Formula	Space group	experiment	Method	Remark	Result
BiMg2VO6	Cmcm	-	hybrid DFT (HSE06)	-	calculated minimum direct band gap 4.69 eV
Er2Be2GeO7	P-421m	-	r2SCANh	4f levels left out	calculated minimum direct band gap 6.18 eV; calculated fundamental gap including spin–orbit effects 6.15 eV
Al4V2O9	P-3c1	-	hybrid DFT (HSE06)	-	calculated minimum direct band gap 2.69 eV
BiTeSe	C2/m	-	hybrid DFT (HSE06)	-	calculated minimum direct band gap 1.19 eV
ZrSnO3	R-3	-	hybrid DFT (HSE06)	-	calculated minimum direct band gap 3.80 eV
ZnSc2S4	Fd-3m	optical gap = 2.1 eV (spinel, optical absorption)	hybrid DFT (HSE06)	-	calculated minimum direct band gap 1.57 eV
scandium pyrogermanate (Sc2Ge2O7)	P21/m	-	hybrid DFT (HSE06)	-	calculated minimum direct band gap 5.53 eV; calculated fundamental gap including spin–orbit effects 5.47 eV
lithium zinc germanate (Li2ZnGeO4)	Pc	-	hybrid DFT (HSE06)	-	calculated minimum direct band gap 5.09 eV; calculated fundamental gap including spin–orbit effects 5.09 eV
Cd2Ge3O8	C2/m	-	hybrid DFT (HSE06)	-	calculated minimum direct band gap 3.68 eV
lithium phosphide (Li3P)	P63/mmc	density = 1.44 g/cm³ (hexagonal, calculated from X-ray cell)	HSE06+D3	-	calculated minimum direct band gap 2.79 eV; mass per unit volume 1.63 g/cm3; formation energy ΔEcp relative to the most competing phases 14 meV/atom
CsCuZrSe3	Cmcm	-	hybrid DFT (HSE06)	-	calculated minimum direct band gap 1.03 eV
β-magnesium molybdate	-	band gap = 4.97 eV (single crystal, optical absorption edge)	r2SCAN0	-	calculated minimum direct band gap 6.52 eV; mass per unit volume 3.88 g/cm3; formation energy ΔEcp relative to the most competing phases -45 meV/atom
SrPbTi2O6	Amm2	-	HSEsol	-	calculated minimum direct band gap 2.81 eV; mass per unit volume 6.79 g/cm3; formation energy ΔEcp relative to the most competing phases 5 meV/atom
ordered CdTe0.25Se0.25S0.5	I-42m	-	hybrid DFT (HSE06)	-	calculated minimum direct band gap 1.56 eV; mass per unit volume 5.23 g/cm3; formation energy ΔEcp relative to the most competing phases 27 meV/atom
chalcopyrite zinc germanium phosphide	-	smallest direct gap = 2.34 eV (300 K, reflectance spectra)	hybrid DFT (HSE06)	-	calculated minimum direct band gap 2.04 eV
Cd2ZnTe2Se	Cm	-	hybrid DFT (HSE06)	-	calculated minimum direct band gap 1.55 eV; calculated fundamental gap including spin–orbit effects 1.33 eV
Ca3FeMoO7	Cm	-	r2SCAN+U	-	calculated minimum direct band gap 1.13 eV
Cu2CdSiSe2S2	C2	-	hybrid DFT (HSE06)	-	calculated minimum direct band gap 1.88 eV; calculated fundamental gap including spin–orbit effects 1.85 eV
Sr2SnO4	Cmce	optical gap = 4.6 eV (roughly, at an unstated temperature, by optical absorption)	hybrid DFT (HSE06)	-	calculated minimum direct band gap 4.80 eV
Na9ScMo6O24	R-3	-	hybrid DFT (HSE06)	-	calculated minimum direct band gap 5.74 eV
Cr3O8	C2/m	-	r2SCAN+U+rVV10	-	calculated minimum direct band gap 0.92 eV
ZnNi2O4	I41/a	-	DFT (r2SCAN)	-	calculated minimum direct band gap 0.46 eV
AgCu2SbS4	I-42m	-	hybrid DFT (HSE06)	-	calculated minimum direct band gap 0.72 eV
KAg3S2	Fd-3m	-	hybrid DFT (HSE06)	-	calculated minimum direct band gap 2.37 eV